Crystal & Space group & System & Theory & Remark & Result & experimental value \\
\hline
HgCd2TeSe2 & Cc & - & r2SCAN+rVV10 & - & shear modulus μ 14 GPa; modulus of elasticity 38 GPa & - \\
CaGe2O5 & No. 61 & - & r2SCAN meta-GGA & - & atomic volume 10.8 Å^3/atom & CaGe2O5 (P1): volume = 11.28 Å³/atom (diffraction) \\
Ta2Ag & No. 12 & - & r2SCAN meta-GGA & - & atomic volume 17.9 Å^3/atom & - \\
Ni5Te3 & No. 59 & (001) facet, no spin & r2SCAN meta-GGA & - & WF 4.40 eV & - \\
Eu2Te4O11 & No. 15 & - & HSE06 hybrid DFT & - & computed band gap Eg 2.60 eV & - \\
Sr7Ru12O36(O2)2 & No. 2 & - & r2SCAN, with faces that a learned potential relaxed and DFT didn't & - & E_f (5 nm NP, from slabs relaxed by MLIP, not DFT) -1.537 eV atom⁻¹ & - \\
TlIn18Sb5S36 & No. 6 & - & HSEsol & - & ΔEf -0.55 eV atom⁻¹ & - \\
BaSc2Se4 & No. 59 & - & r2SCAN meta-GGA & - & atomic volume 29.3 Å^3/atom & - \\
CsLiCu2Si4O12 & No. 12 & - & r2SCAN+U & - & computed smallest valence-to-conduction band separation at the same k-point 1.36 eV & - \\
PdCu4AgAu6 & No. 47 & (001) facet, slab: large & RPBE & - & O adsorption energy (RPBE) 2.33 eV; RPBE-calculated adsorption energy E_ads for OOH 4.22 eV; RPBE adsorption energy of O relative to that of OOH -1.89 eV & - \\
tri-alpha-PbO2-type ZnTa2O6 & - & (010) facet & r2SCAN meta-GGA & - & E_surf 1.28 J m⁻² & - \\
KPtCu & No. 129 & - & r2SCAN+rVV10 & - & atomic volume 23.2 Å^3/atom & - \\
HoRh2P2 & No. 164 & - & r2SCAN meta-GGA & - & density 8.51 g cm⁻³; E_hull (compound itself excluded from the hull) 21 meV per atom; total density of states (TDOS) at EF 0.46 per eV per atom & - \\
Ag2GaO3 & No. 193 & neutral Vac_O, O-rich & r2SCAN meta-GGA & - & defect formation energy 1.87 eV & - \\
NaGdGe30Te24Se8 & Cm & - & r2SCAN+rVV10 & the magnetic order is undecided & highest magnetic moment on any atom 7.01 μ_B; magnetic polarization J 0.05 T; energy gain of the FM state over the most stable alternative spin configuration 0.0 meV per magnetic atom & - \\
Zn(OH)F & No. 62 & - & r2SCAN meta-GGA & - & density 4.50 g cm⁻³; E_hull (compound itself excluded from the hull) 26 meV per atom; cohesive energy per atom 3.65 eV atom⁻¹ & - \\
CaZnHf2O6 & No. 148 & - & r2SCAN meta-GGA & - & net magnetic moment μ 0.00 μB/atom & - \\
NaSn2Sb2 & C2/m & - & r2SCAN meta-GGA & - & density 5.38 g cm⁻³; E_hull (compound itself excluded from the hull) 10 meV per atom; cohesive energy per atom 2.74 eV atom⁻¹; total density of states (TDOS) at EF 0.28 per eV per atom & - \\
LuIr4B4 & P42/n & (100) surface & RPBE & - & RPBE-calculated adsorption energy E_ads for OH -1.34 eV; RPBE-calculated adsorption energy E_ads for CH3 0.56 eV; ΔE_OH* − ΔE_CH3* calculated with RPBE -1.91 eV & - \\
Mn4Sn3 & No. 62 & - & r2SCAN meta-GGA & - & atomic volume 19.5 Å^3/atom & - \\
Hf2Mn4Si5 & No. 72 & - & r2SCAN meta-GGA & - & net magnetic moment μ 0.00 μB/atom & - \\
SrCO3·H2O & No. 63 & - & r2SCAN+rVV10 & - & net magnetic moment μ 0.00 μB/atom & - \\
TlLu7Ge4O20 & P1 & - & r2SCAN meta-GGA & - & density 8.21 g cm⁻³; E_hull (compound itself excluded from the hull) 18 meV per atom; cohesive energy per atom 6.17 eV atom⁻¹ & - \\
Ti2WO7 & P21/m & - & r2SCAN+rVV10 & - & density 5.34 g cm⁻³; E_hull (compound itself excluded from the hull) 55 meV per atom; cohesive energy per atom 6.72 eV atom⁻¹; total density of states (TDOS) at EF 0.04 per eV per atom & - \\
CsFeTe2 & No. 140 & - & r2SCAN+rVV10 & - & ΔEf -0.58 eV atom⁻¹ & - \\
Hf7TeO16 & P21 & face: (1 1 -4) & r2SCAN, with faces that a learned potential relaxed and DFT didn't & - & E_f (5 nm NP, from slabs relaxed by MLIP, not DFT) -3.335 eV atom⁻¹ & - \\
half-Heusler ScAuSn & No. 216 & - & r2SCAN meta-GGA & - & density 8.87 g cm⁻³; E_hull (compound itself excluded from the hull) -165 meV per atom; cohesive energy per atom 4.39 eV atom⁻¹ & - \\
La6PdGa2 & P-62m & (10-10) surface & r2SCAN meta-GGA & - & WF 2.49 eV & - \\
K2Nb6P3S6 & No. 189 & - & r2SCAN meta-GGA & - & shear modulus μ 47 GPa; modulus of elasticity 118 GPa & - \\
NaBa4Lu3H6O6 & Cmmm & - & r2SCAN meta-GGA & - & ΔEf -2.12 eV atom⁻¹ & - \\
YFe3 & R-3m & elements: metals & r2SCAN meta-GGA & - & formation energy of the most stable exchange antisite pair 2.12 eV & - \\
Nb4MoC5 & I4/m & - & r2SCAN meta-GGA & - & shear modulus μ 202 GPa; modulus of elasticity 500 GPa & - \\